Computed values

With r2SCAN, we obtain for the neutral point defect Li_{i} in Ti2WMoTe8 (titanium tungsten molybdenum telluride) in Pmm2, orthorhombic (24-atom host supercell) a density of states within about 0.4 eV of the Fermi energy of 0.530 states/eV per atom.
With SG4, we obtain for the neutral point defect Ca_{Y} (site 1 of 2) in Ca2Y3S6 (calcium yttrium sulfide) in C2/m, monoclinic (33-atom supercell, referenced to the pure elements) (remark: doubtful: it includes the strain energy of another functional's geometry) a defect formation enthalpy ΔH_f of 0.10 eV.
With optB88-vdW, we obtain for the neutral point defect Ni_{In} in Ni4AuIn intermetallic in F-43m, cubic (24-atom supercell, referenced to the pure elements) (remark: not the ground state; doubtful: it includes the strain energy of another functional's geometry) a defect formation enthalpy ΔH_f of 0.44 eV.
With TASK, we obtain for the point defect O_{F} in potassium hexafluorophosphate (KPF6) in R-3, rhombohedral (16.7% O substitution) a calculated maximum gap around the Fermi energy of 7.127 eV and a calculated energy separation between the highest filled and lowest empty states of 2.057 eV.
Calculations on a (10-10) slab of Y6FeSn2 intermetallic in P-62m, hexagonal (13.9 Å thick layer) with PBEsol yield an average nearest-neighbor distance ⟨d_NN⟩ of 2.995 Å, a slab thickness between the outermost nuclei of 12.11 Å and a min. internuclear distance of 2.829 Å.
Calculations on the neutral point defect Vac_{Fe} (next to 4 Fe, 2 Ni and 6 Pt) in Fe6Pt5Ni intermetallic in Immm, orthorhombic (36-atom supercell, referenced to the pure elements) with BEEF-vdW (remark: doubtful: it includes the strain energy of another functional's geometry) yield a defect formation enthalpy ΔH_f of 1.39 eV.
Calculations on B substituting for N in δ-WN in P-6m2 (12.5% B) with PBEsol+SOC yield a density of states within about 0.4 eV of the Fermi energy of 0.450 states/eV per atom.
With PET-OMat-S (machine-learned potential), we obtain for vanadium incorporated on the Mo sublattice in Ta2MoPd intermetallic in P4/mmm, tetragonal (1-in-8 replacement) a substitutional energy of 0.22 eV.
Calculations on the (10-10) surface of Sc6PtSe2 in P-62m (19.4 Å film) with HSE12s yield a calculated band gap of 0.00 eV.
With r2SCAN, we obtain for a (10-10) slab of LaPt4Zn2Al intermetallic in R-3m, rhombohedral (3.7 Å thick layer) an average nearest-neighbor distance ⟨d_NN⟩ of 2.547 Å, a slab thickness between the outermost nuclei of 2.919 Å and a min. internuclear distance of 2.473 Å.
Calculations on a (110) slab of Al2GeS in I-42d, tetragonal (7.9 Å thick layer) with PBEsol yield an E_vac − E_CBM of 4.36 eV.
With r2SCAN, we obtain for the neutral point defect Vac_{Nb} in Nb2CuSn intermetallic in P4/mmm, tetragonal (32-atom host supercell) a mean outward relaxation of the nearest neighbours around the defect of -0.032 Å and a maximum atomic displacement in the host lattice of 0.083 Å.
With HSE06, we obtain for the point defect Ga_{Ir} in Nb3Ir intermetallic in Pm-3n, cubic (1-in-8 replacement) a density of states within about 0.4 eV of the Fermi energy of 0.532 states/eV per atom.
With PBEsol, we obtain for the (001) surface of monoclinic CsSnCl3 in P21/c (23.0 Å film) a calculated band gap of 2.53 eV. When CsSnCl3 (P21/c) is measured, the optical gap is 3.33 eV (at room temperature, by UV-visible absorption spectroscopy, on a powder).
With r2SCAN, we obtain for a (010) slab of Co5NiGa6 intermetallic in Cmmm, orthorhombic (12.0 Å thick layer) (remark: doubtful) a magnetization M of 0.23 μB/atom.
Calculations on Fe4Al3Si (iron aluminum silicide) in P4/mmm, tetragonal with PET-OMat-S (machine-learned potential) yield a min. optical phonon freq. at Γ (imag. as negative) of 128.5 cm⁻¹.
Calculations on a neutral Li interstitial in CaMg6ZnO8 in P4/mmm (32-atom cell) with HLE17 (remark: doubtful) yield a total spin magnetic moment of the cell of 0.111 Bohr magnetons and a maximum spin magnetic moment on a single atom of 0.041 Bohr magnetons.
With r2SCAN, we obtain for the point defect Pb_{Mo} in Nb2MoRu intermetallic in Fm-3m, cubic (1-in-8 replacement) a density of states within about 0.4 eV of the Fermi energy of 0.575 states/eV per atom.
Calculations on Mg3Zn8Ga in Cm with r2SCAN yield a unit cell dimension a of 8.896 Å, a unit-cell parameter b of 5.162 Å and a lattice constant c of 8.876 Å.
Calculations on a (11-20) slab of CdHg2Zn2Se5 (cadmium mercury zinc selenide) in R3m, rhombohedral (4.2 Å thick layer) with HSE06 yield a calculated band gap of 2.51 eV.
Calculations on the neutral point defect Vac_{Si} (site 7 of 11) in Ge4Si11C in Cm, monoclinic (32-atom host supercell) with HISS yield a density of states within about 0.4 eV of the Fermi energy of 0.092 states/eV per atom.
Calculations on Sr2AlGeP in P21/m, monoclinic with PBEsol yield a Debye temperature from elastic constants of 263.1 K.
With r2SCAN, we obtain for the (110) surface of HfPdCu in P4/mmm (7.1 Å film) a calculated band gap of 0.00 eV.
With LDA, we obtain for the point defect P_{Se} (next to 3 Pb and 3 Sn) in Pb2SnS2Se in P1, triclinic (1-in-6 replacement) (remark: doubtful: it includes the strain energy of another functional's geometry) a substitutional energy of 1.33 eV.
Calculations on the neutral point defect Ag_{i} in Ag4GaSn intermetallic in C2/m, monoclinic (24-atom supercell, referenced to the pure elements) with r2SCAN yield a defect formation enthalpy ΔH_f of 0.79 eV.
With r2SCAN, we obtain for a neutral Zr vacancy in a sheet of Zr3TiS8 (36-atom cell) an ionization potential (IP) of 6.72 eV.
With r2SCAN, we obtain for a (11-20) slab of CaHgBr2 (calcium mercury bromide) in R-3m, rhombohedral (10.4 Å thick layer) an ionization potential (IP) of 5.36 eV.
Calculations on a (010) slab of Sr3NiAg intermetallic in C2/m, monoclinic (8.2 Å thick layer) with PBEsol (remark: doubtful: the cells may differ in a second way, such as a distortion that only some of them made, so their differences needn't come from the stated change) yield a density of states within about 0.2 eV of the Fermi energy of 0.764 states/eV per atom.
With r2SCAN, we obtain for a (010) slab of Ba2CN2Br2 in C2/m, monoclinic (6.9 Å thick layer) a calculated band gap of 3.34 eV.
With LDA (VWN), we obtain for a (110) slab of ScNi5Al4 intermetallic in P4/mmm, tetragonal (6.1 Å thick layer) a density of states within about 0.2 eV of the Fermi energy of 0.603 states/eV per atom.
With r2SCAN, we obtain for Cs2CdGeSO3 in P1, triclinic a cell volume per atom of 22.7 Å³/atom.
With LDA+U, we obtain for a 2D sheet of LiCrBr4 (lithium chromium bromide) in P2/m, monoclinic (layer count 3) a magnetization M of 0.50 μB/atom.